DFT results

Formula  Symmetry  Theory  Result  measured
ordered W<sub>0.5</sub>Mo<sub>0.5</sub>Si<sub>2</sub>  Cmmm  SevenNet-l3i5 (machine-learned potential)  G<sub>H</sub> 99.24 GPa; Young's modulus (Voigt–Reuss–Hill average) 257.9 GPa  -
Hf3TiCN3  R3m  PET-OMAD-S (machine-learned potential)  G<sub>H</sub> 160.8 GPa; Young's modulus (Voigt–Reuss–Hill average) 395.8 GPa; elastic stiffness constant C<sub>11</sub> 447.5 GPa; elastic stiffness constant C<sub>12</sub> 122.9 GPa; elastic stiffness constant C<sub>13</sub> 162.2 GPa; elastic stiffness constant C<sub>33</sub> 412.6 GPa  -
Li3GaIn2O6  C2/m  MACE-MPA-0 (machine-learned potential)  G<sub>H</sub> 50.60 GPa; Young's modulus (Voigt–Reuss–Hill average) 128.7 GPa; highest zone-center phonon frequency of the computed cell 558.0 cm^-1; VRH Poisson's ratio 0.272; longitudinal wave velocity of the polycrystalline aggregate 5.462 km/s; shear sound speed (polycrystalline) 3.059 km/s  -
Cs3V2CrF12  Amm2  PET-OMat-S (machine-learned potential)  G<sub>H</sub> 15.44 GPa; Young's modulus (Voigt–Reuss–Hill average) 39.03 GPa; highest zone-center phonon frequency of the computed cell 582.5 cm^-1; mixing energy relative to CsVF<sub>4</sub> and CsCrF<sub>4</sub> in the P-62m structure 0.356 meV atom⁻¹; VRH Poisson's ratio 0.264; longitudinal wave velocity of the polycrystalline aggregate 3.544 km/s  -
In3P2As  I-4m2  GGA-PBEsol  G<sub>H</sub> 30.69 GPa; Young's modulus (Voigt–Reuss–Hill average) 79.41 GPa; elastic stiffness constant C<sub>11</sub> 112.2 GPa; elastic stiffness constant C<sub>12</sub> 29.58 GPa; elastic stiffness constant C<sub>13</sub> 50.81 GPa  -
cuprite dicopper oxide  -  r²SCAN  G<sub>H</sub> 7.35 GPa; Young's modulus (Voigt–Reuss–Hill average) 21.62 GPa; elastic stiffness constant C<sub>11</sub> 139.0 GPa; elastic stiffness constant C<sub>12</sub> 121.3 GPa; elastic stiffness constant C<sub>44</sub> 6.49 GPa; VRH Poisson's ratio 0.472  shear modulus = 10.3 GPa (Cu2O type, 293 K, Hill average from single-crystal elastic constants, ultrasonic pulse), Young's modulus = 30.12 GPa, C11 = 126.1 GPa (cuprite, 293 K), C12 = 105 GPa (cuprite, simple cubic, quoted earlier experiment), C44 = 10.9 GPa (4 K, ultrasonic pulse echo), Poisson's ratio = 0.455 (Cu2O type, Hill average from single-crystal elastic constants, ultrasonic pulse)
Sc5Al3N8  Cmm2  PET-MAD-S 1.6+D3(BJ) (machine-learned potential)  G<sub>H</sub> 177.1 GPa; Young's modulus (Voigt–Reuss–Hill average) 419.1 GPa; VRH Poisson's ratio 0.183; longitudinal wave velocity of the polycrystalline aggregate 10.30 km/s; shear sound speed (polycrystalline) 6.415 km/s; Θ<sub>D</sub> (elastic) 974.6 K  -
RuCoNiPt<sub>2</sub>Al<sub>5</sub>  Amm2  PET-OMat-S (machine-learned potential)  G<sub>H</sub> 65.42 GPa; Young's modulus (Voigt–Reuss–Hill average) 174.7 GPa; highest zone-center phonon frequency of the computed cell 354.6 cm^-1; mixing energy relative to RuCoNi<sub>3</sub>Al<sub>5</sub> and RuCoPt<sub>3</sub>Al<sub>5</sub> in the Amm2 structure -1.202 meV atom⁻¹; VRH Poisson's ratio 0.336; longitudinal wave velocity of the polycrystalline aggregate 5.345 km/s  -